{"compound": "NbVZn6", "space_group": "P4/mmm", "method": "LDA", "density of states within about 0.2 eV of the Fermi level [states/eV per atom]": 0.440}
{"compound": "AgAuTe", "space_group": "Cmcm, #63", "system": "-3% [001] uniaxial strain", "method": "PBE", "energy relative to the unstrained cell [meV/atom]": 1.711, "uniaxial stress, positive in tension [GPa]": -0.737}
{"compound": "Ag5Pb2O6", "space_group": "P-31m", "system": "-1.2% uniaxial strain along [0001]", "method": "PBE", "mean transverse strain [%]": 0.481}
{"compound": "CsTmNiTe3", "space_group": "Cmcm, #63", "method": "PBE", "lattice constant a [Å]": 4.328, "lattice constant b [Å]": 18.55, "lattice constant c [Å]": 10.34}
{"compound": "Cd2HgS3", "space_group": "P3m1", "system": "+2% biaxial strain in the (0001) plane, other dimensions held", "method": "Stillinger-Weber (force field)", "remark": "without LO-TO splitting", "highest zone-center phonon frequency [cm⁻¹]": 363}
{"compound": "Mn2Fe3Co3", "space_group": "Pmm2", "system": "+1.2% uniaxial strain along [100]", "method": "MEAM (force field)", "volume [Å³ per atom]": 12}
{"compound": "HfZrS4", "space_group": "P-3m1, #164", "method": "rSCAN", "calculated smallest direct gap [eV]": 1.801}
{"compound": "ZrTa4C5", "space_group": "C2/m, #12", "system": "(001) plane strained biaxially by +2.4%", "method": "r2SCAN", "volume [Å³ per atom]": 12}
{"compound": "Pb3SnTi2O9", "space_group": "P4/mmm, #123", "method": "LAK", "remark": "doubtful: it includes the strain energy of another functional's geometry", "formation energy [eV per atom]": -2.3}
{"compound": "Tl3Mg", "space_group": "P6_3/mmc, #194", "system": "uniaxial strain ∥ [11-20]: +3%, transverse dimensions constant", "method": "LDA", "mean distance to the nearest neighbour [Å]": 3.279, "shortest distance from Mg to its first shell of neighbours [Å]": 3.271, "longest distance from Mg to its first shell of neighbours [Å]": 3.401}
{"compound": "fcc In", "method": "PBEsol", "remark": "doubtful", "mean Fermi velocity [10⁵ m/s]": 14.33}
{"compound": "CsCl-type MgPd", "space_group": "Pm-3m", "system": "+3% uniaxial strain along [001], other dimensions held", "method": "r2SCAN", "remark": "without LO-TO splitting", "highest zone-center phonon frequency [cm⁻¹]": 233}
{"compound": "TaVN2", "space_group": "P3m1", "system": "-3% uniaxial strain along [0001]", "method": "PBEsol", "volume [Å³ per atom]": 11}
{"compound": "Ba2LaCu3O7", "space_group": "Pmmm, #47", "system": "(001) plane strained biaxially by -3%", "method": "r2SCAN", "lattice constant a [Å]": 3.764, "lattice constant b [Å]": 3.808, "lattice constant c [Å]": 12.06, "density [g/cm³]": 6.876, "mean distance to the nearest neighbour [Å]": 2.065, "shortest distance from Ba to its first shell of neighbours [Å]": 2.692, "experiment": "Ba2LaCu3O7 (Pmmm): a = 3.897, b = 3.934, c = 11.791 Å (X-ray powder diffraction, on the paper's own axes)"}
{"compound": "YB6", "space_group": "Pm-3m, #221", "method": "SCAN", "density of states within about 0.2 eV of the Fermi level [states/eV per atom]": 0.119}
{"compound": "GeSiC2", "space_group": "R3m, #160", "system": "at 2 GPa", "method": "PBE+D3(BJ)", "volume [Å³ per atom]": 12}
{"compound": "GeSiO4", "space_group": "F-43m, #216", "method": "PBE", "remark": "doubtful", "hole mass (harmonic mean over directions) [m_e]": 1.718}
{"compound": "Mg4TeSe3", "space_group": "R3m", "system": "-3% biaxial strain in the (0001) plane, other dimensions held", "method": "RPBE", "energy relative to the unstrained cell [meV/atom]": 16.29, "mean in-plane stress, positive in tension [GPa]": -3.096}
{"compound": "RuCoNiGe6", "space_group": "P3m1, #156", "method": "PBE", "remark": "doubtful: it includes the strain energy of another functional's geometry", "formation energy [eV per atom]": -0.1}
{"compound": "B2NSb", "space_group": "P-6m2", "method": "LDA", "volume [Å³ per atom]": 14}
{"compound": "MgCdSSe", "space_group": "P3m1, #156", "method": "PBEsol", "remark": "doubtful", "mean electronic relative permittivity": 5.683, "long-wavelength refractive index (mean over directions)": 2.384}
{"compound": "Mg2ZnCl6", "space_group": "C2/m, #12", "system": "in the unit cell of Mg2CdCl6", "method": "PBEsol+D3(BJ)", "calculated smallest direct gap [eV]": 4.199}
{"compound": "Na2Mn3VO8", "space_group": "R-3m, #166", "method": "PBEsol", "lattice constant a [Å]": 5.936, "lattice constant c [Å]": 14.70, "density [g/cm³]": 4.329, "mean distance to the nearest neighbour [Å]": 1.970, "shortest distance from V to its first shell of neighbours [Å]": 1.972, "longest distance from V to its first shell of neighbours [Å]": 1.972}
{"compound": "TlW6O18", "space_group": "P6mm, #183", "method": "PBEsol", "formation energy [eV per atom]": -2.2}